r2SCAN gives a C_B center in AlB2-type YB₂ [P6/mmm] (with 25% carbon) a density of states within about 0.4 eV of the Fermi level of 0.232 states/eV per atom.

In the lab, GeTe (R3m) shows an electron affinity of 4.2 eV (2e+20 carriers per cm³, from Al-Al2O3-GeTe junction, tunnelling). r2SCAN gives a cubic GeTe(100) slab (18.0 Å thick layer) an electron affinity of 3.83 eV.

PBEsol gives a neutral V_N center (site 5 of 5) in triclinic Zr₈C₃N₅ [P1] (32 atoms per supercell, pure elements as reference) a formation energy of 3.29 eV.

PBE predicts that Ge3Sn3P5N3 [P-6] has a volume of 21.1 Å³ per atom.

PBEsol gives monoclinic ordered Al₀.₈₇₅In₀.₁₂₅P₀.₂₅As₀.₂₅Sb₀.₅ [Cm] a density of 4.033 g/cm³, a mean distance to the nearest neighbour of 2.486 Å, a lattice constant a of 13.74 Å, a lattice constant b of 8.319 Å, a lattice constant c of 9.959 Å and a β of the conventional cell of 133.5 °.

PBEsol gives Al substituting for Zn (site 4 of 4) in BeZn4SeTe4 [Cm] (1 in 12) a calculated gap between filled and empty levels of 0.000 eV.

rVV10 predicts that a neutral Ta vacancy in TaWS2Se2 [P3m1] (24-atom cell, from the pure elements) has a formation energy of 3.72 eV.

As measured, Li2O (Fm-3m) has a volume of 8.19 Å³/atom (diffraction). RPBE gives Li2O [Fm-3m] a volume of 8.9 Å³ per atom.

Experimentally, NiPt (disordered, Fm-3m) has a saturation moment per atom of 0.25 μB (disordered, vibrating sample magnetometer). PBEsol predicts that rhombohedral NiPt [R3̄m] has a net magnetic moment of 0.49 μB per atom.

LDA predicts that a monoclinic In₂Al₂BAs₅(010) slab [Cm] (7.9 Å thick layer) has a surface energy of 0.70 J/m².

PBEsol gives a neutral V_Ga center (site 5 of 5) in monoclinic ordered GaP₀.₆As₀.₂Sb₀.₂ [Cm] (30-atom supercell) (remark: doubtful) a net spin moment of the cell of 0.146 μB and a largest spin moment on one atom of 0.016 μB.

PBEsol gives an antifluorite Li₂Se(111) slab (13.7 Å thick layer) a surface energy of 0.33 J/m².

When TiN (face-centred cubic, Fm-3m) is measured, the density is 5.43 g/cm³. PBEsol predicts that hexagonal TiN [P6̄m2] has a lattice constant a of 2.871 Å, a lattice constant c of 2.675 Å, a density of 5.382 g/cm³, a mean distance to the nearest neighbour of 2.130 Å and a mean distance from Ti to its 6 nearest neighbours of 2.130 Å.

PBE predicts that N substituting for O (next to 4 Al) in Al4SnO8 [C2/m] (1 in 24) has a net spin moment of the cell of 1 μB and a largest spin moment on one atom of 0.716 μB.

PBEsol predicts that Sn substituting for Si in α-cristobalite SiO2 [P43212] (1 in 8) (remark: doubtful) has a lattice constant a of 5.106 Å and a lattice constant c of 7.162 Å.

PBE0@PBE predicts that a tetragonal SnSi₂Ge₃(100) slab [I4̄m2] (4.1 Å layer with hydrogen surface passivation) has a calculated band gap of 2.85 eV.

PBE predicts that a hexagonal Tl₃Cl₂I(112̄0) slab [P6̄m2] (6.9 Å thick layer) has a mean distance to the nearest neighbour of 3.061 Å, a distance between the film's outermost nuclei of 4.816 Å and a shortest distance between two atoms of 2.849 Å.

rev-vdW-DF2 predicts that a neutral W vacancy in TaWTe4 [P-6m2] (24-atom cell, from the pure elements) has a formation energy of 2.24 eV.

PBEsol gives a tetragonal Ti₃CN₂(001) slab [I4/mmm] (6.4 Å thick layer) a surface energy of 1.38 J/m².

PBEsol gives the (11-20) surface of CV2 [P-3m1] (4.3 Å film) a density of states within about 0.2 eV of the Fermi level of 0.917 states/eV per atom.

PBE gives monoclinic Ir₃Pd₂Ni₃Si₄ [Pm] a mean distance from Ir to its nearest neighbour of 2.399 Å.

revTPSS gives monoclinic H₄MnO₂Cl₂ [C2/m] (remark: not the ground state) a net magnetic moment of 0.56 μB per atom.

SCAN gives the (100) surface of Bi2O2S [I4/mmm] (5.7 Å film) a work function of 4.51 eV.

PBEsol gives Ag2In3 [P-3m1] a formation energy of 0.01 eV per atom.